Computed values

Q: What does MS2 give for the hafnium titanium vanadium oxide HfTi₂VO₈ (space group Cmmm, No. 65)?
A: The largest spin moment on one atom is 0.949 μB.

Q: What does DFT-PBEsol give for a N atom occupying an O lattice site (next to 3 Cd and 1 Sn) in cadmium metastannate (CdSnO₃) (space group C2/m, No. 12) (doped with 8.33% nitrogen) (remark: doubtful)?
A: The largest spin moment on one atom is 0.493 μB.

Task: estimate the TPSS result for the calcium manganese oxide Ca₂Mn₃O₈ (space group C2/m, No. 12).
Answer: largest spin moment on one atom 2.766 μB
In experiments on Ca2Mn3O8 (C2/m), the ordered moment is 2.5 μB (for Mn, 4 K, neutron powder diffraction).

Q: What does WC give for the (100) face of titanium chromium oxide TiCrO₄ (space group Pmn2₁, No. 31) (5.8 Å thick)?
A: The largest spin moment on one atom is 2.390 μB.